Simulation summary

| Compound | Symmetry | Method | Volume [Å³/atom] | lab value |
|---|---|---|---|---|
| TmRhSn | P-62m, No. 189 | DFT-r2SCAN | 20.2 | volume = 20.17 Å³/atom (diffraction) |
| BaSr2La9Cu6N12 | C2/m | DFT-r2SCAN | 17.8 | - |
| Ni3Sn2 | Pnma, No. 62 | DFT-r2SCAN | 14.8 | - |
| Rb2NaInBi2 | Ibam | r2SCAN+rVV10 | 37.8 | - |
| Si37C35 | P3m1, No. 156 | r2SCANh | 10.5 | - |
| LuZnBe(PO4)F4 | I-4m2, No. 119 | DFT-r2SCAN | 10.7 | - |
| Sr3Ti14N21 | P3, No. 143 | DFT-r2SCAN | 12.4 | - |
| AsSe2 | C2, No. 5 | r2SCAN+rVV10 | 26.5 | - |
| NaZr6Ta3Nb6N12S6 | P-62m, No. 189 | DFT-r2SCAN | 14.0 | - |
| Sr2La3Ge3 | P63/mcm | r2SCAN+rVV10 | 31.1 | - |
| Ba6Mg19In4 | P1, No. 1 | DFT-r2SCAN | 29.4 | - |
| AsS3 | P321, No. 150 | r2SCAN+rVV10 | 28.8 | - |
| PtGe | P63/mmc, No. 194 | revTPSS | 16.9 | PtGe (Pnma): volume = 16.08 Å³/atom (diffraction) |
| Mn3Fe2GeSi2 | Cmcm, No. 63 | DFT-r2SCAN | 12.6 | - |
| Ta2Co5Ir | P4/mmm, No. 123 | DFT-r2SCAN | 12.5 | - |
| FeSn3 | Cmce, No. 64 | DFT-r2SCAN | 22.8 | - |
| Pr4O5 | I4/m, No. 87 | DFT-r2SCAN | 17.7 | - |
| SrBi2S4 | Pnma | DFT-HSE06 | 25.1 | - |
| K3CuS2 | I4132, No. 214 | DFT-r2SCAN | 30.6 | - |
| NiAu31Tl15PbSb4P28 | Pm, No. 6 | DFT-r2SCAN | 22.5 | - |
| Hf5N6 | P-3m1, No. 164 | DFT-r2SCAN | 11.9 | - |
| Na2TiAs2 | Ibam | r2SCAN+rVV10 | 25.2 | - |
| Cu5Au3Te | P4/nmm, No. 129 | DFT-r2SCAN | 15.4 | - |
| LiNiAl2 | P63/mmc, No. 194 | DFT-r2SCAN | 13.8 | - |
| Zr3HgC2Sb2 | R-3m | DFT-r2SCAN | 20.7 | - |
| RhZnAl2 | Fm-3m, No. 225 | DFT-r2SCAN | 13.8 | - |
| Y2O2(CN2) | P-3m1, No. 164 | r2SCAN+rVV10 | 13.8 | - |
| CdZnIn4Se4S4 | F-43m | r2SCAN+rVV10 | 23.8 | - |
| Cu2SeS | P3m1, No. 156 | DFT-r2SCAN | 18.1 | - |
| NaLi2VSi4O12 | P21 | DFT-r2SCAN | 11.1 | - |
| RbNa2Tl2In2I7 | I4/mmm, No. 139 | DFT-r2SCAN | 42.0 | - |
| BeCO3 | R-3c, No. 167 | DFT-r2SCAN | 7.1 | - |